First-principles data

1. HfTiO4 (hafnium titanate) in C2/m: B3LYP+D3(BJ)-ATM calculated energy gap 5.34 eV [experiment: HfTiO4 (orthorhombic, Pbcn): optical gap 3.42 eV (film, as deposited, indirect allowed transition, XPS Hf:Ti 0.48:0.52, optical absorption)]
2. YAlN2 in P3m1: SCAN calculated energy gap 2.23 eV
3. Cd2Zn3S5 in R3m, +3.6% biaxial strain in the (0001) plane: PBEsol volume 22.3 A^3/atom
4. Ta2O5 in Cmmm, +1.6% uniaxial strain along [100]: HSE06@PBE calculated min. direct gap 4.521 eV [experiment: unstrained Ta2O5 (Amm2): band gap 4.0 eV (powder, diffuse reflectance)]
5. NbMoCo in Ima2: PBEsol enthalpy of formation -0.10 eV/atom
6. SnGeSeTe in R3m: rVV10 calculated energy gap 0.48 eV
7. Ta3CrSe8, 2D slab: PBE (remark: doubtful) total magnetic moment per atom 0.12 μB per atom
8. GaAl3As4 in Cm, +3% shear strain between [001] and [010]: r²SCAN mean nearest-neighbour (NN) spacing 2.446 Å, shortest center-to-vertex distance in the As coordination polyhedron 2.444 Å, distance from arsenic to the furthest atom in its first coordination sphere 2.471 Å
9. Mg10Al3Sn in Cm: PBE volume 22.0 A^3/atom
10. MgZn in P63/mmc, +1% (0001) biaxial strain: PBEsol volume 17.6 A^3/atom
11. CuAu-ordered AlGaN2: PBE (remark: without LO-TO splitting) ω_max(Γ) 671 cm^-1
12. ScTaC2 in R-3m: r²SCAN electronic density of states near the Fermi level (within about 0.4 eV) 0.134 states/eV per atom
13. GeSiO4 in P21, -1.5% (001) biaxial strain: PET-OMat-S+D3(BJ) (machine-learned potential) volume 13.8 A^3/atom
14. Li2GdIn in Fm-3m: PET-OMat-S (machine-learned potential) volume 20.7 A^3/atom
15. BaSr2Hf3O9 in P-3m1: LDA (remark: doubtful: it includes the strain energy of another functional's geometry) enthalpy of formation -3.76 eV/atom
16. CdHgMg2Se4 in Pmm2: RPBE directionally averaged hole effective mass (harmonic mean) 0.303 m0
17. GeSi7 in Amm2: GFN1-xTB (tight binding) calculated min. direct gap 0.417 eV
18. Au7Zn in P2/m: MACE-MPA-0 (machine-learned potential) volume 17.7 A^3/atom
19. Zr2Ta in P3m1: PET-MAD-S 1.6 (machine-learned potential) lowest zone-center optical phonon frequency (negative if imaginary) 24.27 cm^-1
20. SnBi in Cmce: PBEsol (remark: doubtful: it includes the strain energy of another functional's geometry) enthalpy of formation 0.02 eV/atom
21. zincblende aluminum nitride, +1% (111) biaxial strain: PW91 directionally averaged hole effective mass (harmonic mean) 0.654 m0, E(ε) − E(0) 3.070 meV/atom, direction-averaged in-plane stress σ_ip (positive for tension) 4.664 GPa
22. KCaZrTaO6 in F-43m: SevenNet-l3i5 (machine-learned potential) (remark: without LO-TO splitting) ω_max(Γ) 879 cm^-1
23. Sn3Ge3Si2 in Pmm2, uniaxially strained by +2% along [010]: PET-OMAD-S (machine-learned potential) E(ε) − E(0) 2.363 meV/atom, tension-positive uniaxial stress 1.419 GPa
24. Mg2ZnO3 in P-3m1, -2.4% (0001) biaxial strain: PBEsol calculated min. direct gap 3.281 eV